First-principles data

| crystal | space group | case | method | result | experimental value |
|---|---|---|---|---|---|
| hexagonal Ge3N4 | P63/m, no. 176 | at p = 20 GPa | DFT-PBEsol | lattice constant a 7.795 Å; lattice constant c 3.005 Å; mass per unit volume 5.753 g/cm³; mean NN distance 1.786 Å; average of the 4 shortest interatomic distances from the Ge site 1.791 Å | Ge3N4 (P63/m) at ambient pressure: a = 8.038, c = 3.074 Å (powder); Ge3N4 (rhombohedral, R-3) at ambient pressure: density = 5.29 g/cm³ (X-ray) |
| rhombohedral WCu intermetallic | R-3m, no. 166 | biaxially strained by -2.25% in the (0001) plane | DFT-PBE | density of electronic states g(E) within roughly 0.2 eV on either side of the Fermi level 0.589 states/eV per atom; avg. Fermi velocity v_F 6.153 10⁵ m/s; strain energy per atom 26.83 meV atom⁻¹; average in-plane stress (σ_xx + σ_yy)/2 (tensile > 0) -13.80 GPa | - |
| monoclinic SbB2N3 | C2/m, no. 12 | - | rev-vdW-DF2 | electron band mass 0.59 mₑ | - |
| B19 PdTi | - | +4.5% uniaxial strain parallel to [010] | revPBE | density of electronic states g(E) within roughly 0.2 eV on either side of the Fermi level 1.426 states/eV per atom; avg. Fermi velocity v_F 2.542 10⁵ m/s | - |
| monoclinic Nb7TaC4N4 | C2, no. 5 | biaxially strained by +0.8% in the (001) plane | DFT-r2SCAN | mean atomic volume 11 A^3/atom | - |
| TaCrAlC | P-3m1 | at 15 GPa | DFT-PBEsol | density of electronic states g(E) within roughly 0.2 eV on either side of the Fermi level 0.383 states/eV per atom | - |
| rhombohedral InGa2AlO6 (indium gallium aluminum oxide) | R3, no. 146 | biaxially strained by +2% in the (0001) plane | HSE06@PBE | calculated bandgap 3.7 eV | - |
| orthorhombic NaGe2N3 | Cmc21, no. 36 | -2.25% uniaxial strain parallel to [010] | MACE-MPA-0 (machine-learned potential) | mean atomic volume 12 A^3/atom | - |